Computed values

HfVO₄ in I4̄m2, No. 119, -3% (001) biaxial strain, out-of-plane dimension fixed by PET-OMat-S (machine-learned potential) → strain-induced change in total energy 33.70 meV atom⁻¹, average in-plane normal stress (+ tensile, − compressive) -15.61 GPa
NiAs-type titanium monosulphide, +2.25% biaxial strain parallel to (0001) by r2SCAN → average volume per atom 15.2 Å^3/atom; vs observed: unstrained TiS (P63/mmc): volume 15.18 Å³/atom (diffraction)
MgZnSe2 in P3m1 by LDA (VWN) → electron effective mass 0.11 m_0
Sn₃GeO₈ in C2/m, No. 12, uniaxially strained by -0.8% along [010] by PET-OMat-S (machine-learned potential) → strain-induced change in total energy 0.747 meV atom⁻¹, uniaxial stress σ (positive in tension) -2.489 GPa